First-principles data

Compound; Symmetry; System; Theory; Remark; Electron affinity χ [eV]; expt.
ordered Cd0.4Zn0.6S; C2; (100) surface plane, 4.4 Å slab; hybrid DFT (HSE06); -; 4.2; -
ordered YOBr0.5I0.5; P4mm; ultrathin sheet, 1-layer; r²SCAN+D3(BJ); -; 2.5; -
CuBiO2; C2/m; (010) surface plane, 9.0 Å slab; vdW-DF2; -; 3.7; -
ordered Cd0.6Hg0.4S0.8Se0.2; I-4m2; (100) surface plane, 8.3 Å slab; r²SCAN+D3(BJ); -; 4.5; -
Zn2ZrF8; C2/m; (001) surface plane, 8.5 Å slab; hybrid DFT (HSE06); -; 2.7; -
SrCrMn2F8; Cmmm; (100) surface, 10.5 Å film; HISS; not the ground state; 2.6; -
Ag2HgI4; I-42m; (101) surface plane, 22.6 Å slab; DFT (r2SCAN); -; 4.4; -
ordered In0.75Ga0.25Se; Pm; ultrathin sheet, 1-layer; r²SCAN+D3(BJ); doubtful; 4.3; -
HfSn4S9Se; Cm; ultrathin sheet, 1-layer; HSEsol; -; 5.5; -
CdS; R3m; (11-20) surface plane, 6.2 Å slab; DFT (r2SCAN); -; 3.9; CdS (P63mc): electron affinity = 4.8 eV (single crystal, photoemission)
ordered MoS1.4Se0.2Te0.4; Cm; ultrathin sheet, 2-layer; HISS; doubtful; 4.3; -
Rb2LiRhH6; P-3m1; (11-20) surface plane, 11.8 Å slab; hybrid DFT (HSE06); -; 1.5; -
ordered In0.75Ga0.25P0.5Sb0.5; R3m; (11-20) surface plane, 10.8 Å slab; hybrid DFT (HSE06); -; 3.8; -
CoI3; R-3; sheet, 3 layers; TM; -; 4.6; -
MgPb2SSe2; Imm2; (010) surface plane, 5.9 Å slab; DFT-PBEsol; -; 3.3; -
HgGeS; P3m1; (11-20) surface plane, 8.9 Å slab; DFT (r2SCAN); -; 4.4; -